Calculated properties

crystal  symmetry  case  method  remark  computed band gap [eV]  measured
Mg3ZnO4  Pmm2  -  DFT-r2SCAN  -  2.5  -
orthorhombic ordered Ba$_{0.5}$Sr$_{0.5}$Al$_{2}$S$_{2}$Se$_{2}$  C222  at 4 GPa  DFT-PBEsol  -  3.2  -
tetragonal InAg$_{2}$BSe$_{4}$  I-4  -  DD-r2SCANH  -  1.6  -
orthorhombic Ag$_{3}$PS$_{4}$ (silver thiophosphate)  Pmn2$_{1}$  +1.5% biaxial strain in the (001) plane, other dimensions held  DFT-HSE06  -  2.2  unstrained Ag3PS4 (Pmn21): band gap 2.43 eV (powder, diffuse reflectance)
WAs2  C2/m  +1% biaxial strain in the (001) plane, other dimensions held  DFT-HSE06  -  0.0  -
orthorhombic Al$_{3}$BP$_{4}$  Pmm2  -  DFT-HSE06  -  1.7  -
AgCuGa2O4  P-6m2  -3.6% biaxial strain in the (0001) plane  DFT-HSE06  -  1.8  -
tetragonal ordered TiAuCuIn$_{0.5}$Al$_{0.5}$  P-4m2  -  DFT-HSE06  -  0.0  -
HfAg2Au  I4/mmm  on the lattice of TiAg2Au  DFT-HSE06  doubtful: it relaxed to a cell whose proportions differ from the given one's by over 8%  0.0  -
Cd5STe4  I-4m2  -  LAK  -  1.1  -
trigonal CdScTlF$_{6}$  P312  -  r2SCAN+SOC  -  4.7  -
tetragonal PtCs$_{2}$F$_{4}$Cl$_{2}$  I4/mmm  +1% uniaxial strain along [001]  WC  -  1.8  -
monoclinic Zn$_{3}$Mg$_{3}$S$_{2}$Te$_{4}$  Cm  -  DFT-HSE06  -  2.2  -
monoclinic InCaCsBr$_{2}$Cl$_{4}$  C2  -  r2SCAN+D4+SOC  -  3.8  -
monoclinic Ta$_{6}$O  C2/m  -  r2SCAN+SOC  -  0.0  -
monoclinic ordered Cd$_{0.4}$Hg$_{0.4}$Zn$_{0.2}$S  Cm  -  DFT-HSE06  -  1.4  -
trigonal CrV$_{2}$S$_{6}$  P-31m  -  rVV10  -  0.0  -
trigonal Nb$_{3}$K$_{2}$CsO$_{9}$  P3m1  -  DFT-HSE06  -  4.0  -
cubic ordered Ge$_{2.5}$Si$_{0.5}$N$_{4}$  F-43m  -  DFT-HSE06  -  3.3  -
hexagonal HfSi$_{2}$ (hafnium disilicide)  P6$_{4}$22  on the lattice of TaSi2  DFT-HSE06  -  0.0  unstrained HfSi2 (Cmcm): band gap 0 eV (metallic, no gap)
orthorhombic SnTa$_{3}$  Cmmm  -  DFT-HSE06  -  0.0  SnTa3 (A15, Pm-3n): band gap 0 eV (a metal, no gap)
tetragonal Li$_{2}$Be$_{2}$PBi  P4mm  -  HSEsol  -  0.8  -
tetragonal ordered Ga$_{0.2}$Al$_{0.8}$N  I-4  -  rMS-RPBEl  -  3.6  -
rhombohedral GaSiS  R-3m  on the lattice of GaGeS  optPBE-vdW  -  0.6  -
full-Heusler SnCo$_{2}$Sc  -  at 5 GPa  PBEsol+DMFT  -  0.0  -
cubic ZnPtZr$_{6}$  Pm-3  -  r2SCAN+SOC  -  0.0  -
triclinic Ga$_{4}$Pb$_{3}$SrO$_{10}$  P1  -  DFT-HSE06  -  2.6  -
Sc3ZrN4  Cmmm  on the lattice of Sc3TiN4  DFT-HSE06  -  0.0  -
tetragonal Zn$_{2}$MgO$_{3}$  I-4m2  -2.25% biaxial strain in the (110) plane, other dimensions held  mBJ  -  3.3  Zn2MgO3 (alloy, P63mc): band gap 3.99 eV (film, optical transmission)
hexagonal ZrTe$_{2}$ (zirconium ditelluride)  P6$_{3}$mc  on the lattice of TiTe2  HSE12  -  0.0  -
Nb2AuC  R-3m  +1.5% biaxial strain in the (10-10) plane  DFT-HSE06  -  0.0  -
rhombohedral HfSnO$_{3}$  R3m  -  HSE12  -  4.0  -